First-principles data

1. hexagonal FeGe: r²SCAN formation energy 0.0 eV/atom
2. D024 HfPd$_3$ (P6$_3$/mmc): BLYP formation energy -0.8 eV/atom; vs expt.: formation enthalpy = -354 kJ/mol (powder, direct synthesis calorimetry)
3. Cu3Au-type PdCu$_3$: r²SCAN formation energy -0.1 eV/atom
4. L12 HfRh$_3$: r2SCANh formation energy -0.9 eV/atom